Computed values

compound, space group, theory, remark, result, lab value
NbW, Pm-3m, r2SCAN, -, mean atomic volume 16.8 Å3/atom, -
CeTi2B6, P6/mmm, PBE, -, crystallographic density D_x 5.70 g/cm³; signed distance to the hull of all other phases (positive above) 10 meV/atom; cohesive energy per atom 6.70 eV/atom; density of states at the Fermi energy 0.37 per eV per atom, -
Li3 P4 Y3, R-3m, r2SCAN, -, crystallographic density D_x 3.63 g/cm³; signed distance to the hull of all other phases (positive above) 2 meV/atom; cohesive energy per atom 4.51 eV/atom; density of states at the Fermi energy 0.03 per eV per atom, -
Pd3 Rb2 S4, P6_222, HSEsol, -, mean atomic volume 24.3 Å3/atom, -
As1 F5, P6_3/mmc, r2SCAN+rVV10, -, mean atomic volume 13.7 Å3/atom, volume 15.42 Å³/atom (diffraction)
Li3 O5 Ti2, Cm, r2SCAN+U, the magnetic order is undecided, magnetic moment 0.00 μB/atom, -
Bi1 Ca1 Li1, P-62m, r2SCAN+rVV10, -, signed distance to the hull of all other phases (positive above) 6 meV/atom, -
Bi1 H2 I1 K6, Fm-3m, r2SCAN, -, clamped-ion permittivity ε_∞ computed with the r2SCAN functional 4.45, -